compound & space group & system & theory & remark & result & experimental value \\
\hline
rhombohedral sodium manganese tin iodide Na2MnSnI6 & R3 & - & LDA & - & maximum local spin moment 4.180 μB & - \\
tetragonal Cu2SiO4 & I-42d & +0.8% equibiaxial strain in (001) & HSE06 & - & maximum local spin moment 0.806 μB; strain-induced change in total energy 0.824 meV per atom; average in-plane stress (tensile positive) 1.504 GPa & - \\
tetragonal Cs2MoOBr5 & I4mm & -1.5% equibiaxial strain in (001) & N12-SX & - & maximum local spin moment 0.861 μB & - \\
double perovskite Ba2MnWO6 & - & - & TASK & not the ground state & maximum local spin moment 4.526 μB & ordered moment 4.5 μB (for Mn, give or take 0.1, at 2 K, by neutron diffraction, on a powder) \\
LiMnO2 & P2/c & - & HLE16 & - & maximum local spin moment 3.929 μB & LiMnO2 (Pmmn): ordered moment 3.69 μB (for Mn, 11 K, neutron powder diffraction) \\
tetragonal Fr2MoOI5 & I4mm & -3% strain applied along the [110] axis & HSE06 & not the ground state & maximum local spin moment 0.473 μB; strain-induced change in total energy 0.966 meV per atom; uniaxial stress σ (positive in tension) -0.215 GPa & - \\
trigonal titanium vanadium bromide TiVBr6 & P-31m & in the unit cell of HfVBr6 & PBEsol+SOC & - & maximum local spin moment 2.221 μB; maximum on-site orbital magnetic moment (absolute value) 0.019 μB & - \\
Ni3NCl2I & Pm & - & r2SCAN & doubtful & maximum local spin moment 1.278 μB & - \\
orthorhombic manganese aluminum fluoride MnAlF5 & Immm & ε_biax = +2.4% in the (100) plane, all other strains zero & r²SCAN+rVV10 & - & maximum local spin moment 4.419 μB; strain-induced change in total energy 11.19 meV per atom; average in-plane stress (tensile positive) 5.833 GPa & unstrained MnAlF5 (phase not stated): ordered moment 4.05 μB (for Mn, 1.2 K) \\
MnTe & F-43m & - & TPSS & not the ground state & maximum local spin moment 4.361 μB & MnTe (NiAs type, P63/mmc): ordered moment 5 μB (for Mn) \\
barium monoferrite (BaFe2S4) & - & - & TASK & - & maximum local spin moment 3.571 μB & - \\
monoclinic Cd2MnI5Cl & Cm & +3% strain applied along the [100] axis & LDA & - & maximum local spin moment 4.509 μB; strain-induced change in total energy 3.774 meV per atom; uniaxial stress σ (positive in tension) 1.345 GPa & - \\